Formula & Symmetry & Method & Remark & Highest phonon wavenumber at q = 0 (without LO–TO splitting) [cm-1] & measured \\
\hline
zirconium tungstate & P-3m1 & rVV10 & without LO-TO splitting & 1002 & ZrW2O8 (P213): highest zone-centre phonon = 1030 cm⁻¹ (powder, 298 K, Raman) \\
Ir-Rh compound Ir$_{5}$Rh$_{4}$ & I4/mmm & PET-MAD-S 1.6 (machine-learned potential) & without LO-TO splitting & 210 & - \\
Fe2Rh6B & Fm-3m & PET-OMat-S (machine-learned potential) & without LO-TO splitting & 636 & - \\
Cd$_{4}$ZnSeTe$_{4}$ & Cm & Stillinger-Weber (force field) & without LO-TO splitting & 284 & - \\
LaNaRb₂F₆ & I4/m, no. 87 & DFT-PBEsol & without LO-TO splitting & 450 & - \\
potassium strontium rhodium hydride KSrRhH$_{6}$ & F-43m & PET-OMat-S (machine-learned potential) & without LO-TO splitting & 1852 & - \\
TiAg2 & P6/mmm & DFT-PBEsol & without LO-TO splitting & 199 & - \\
titanium molybdenum germanide Ti$_{2}$MoGe$_{2}$ & P4/mbm & SevenNet-0 (machine-learned potential) & without LO-TO splitting & 269 & - \\
Au3InAl & P21/m & PET-MAD-S 1.6 (machine-learned potential) & without LO-TO splitting & 282 & - \\
Ge$_{3}$Si$_{2}$C & I-4m2 & MACE-MPA-0 (machine-learned potential) & without LO-TO splitting & 470 & - \\
Mo-Co-Pt compound MoCo$_{2}$Pt & I-4m2 & MACE-MPA-0 (machine-learned potential) & without LO-TO splitting & 205 & - \\
titanium rhodium arsenide TiRhAs & P-62m & PET-OMAD-S (machine-learned potential) & without LO-TO splitting & 278 & - \\
Rh-Co compound Rh$_{2}$Co$_{5}$ & R-3m & SevenNet-l3i5 (machine-learned potential) & without LO-TO splitting & 282 & - \\
YScMn$_{2}$CSi$_{2}$ & Cm & PET-OMat-S (machine-learned potential) & without LO-TO splitting & 719 & - \\
iridium aluminum oxide IrAlO$_{4}$ & Cmmm & DFT-PBEsol & without LO-TO splitting & 818 & - \\
Mn-Co-Ga compound MnCo$_{2}$Ga$_{8}$ & Cmmm & DFT-PBEsol & without LO-TO splitting & 319 & - \\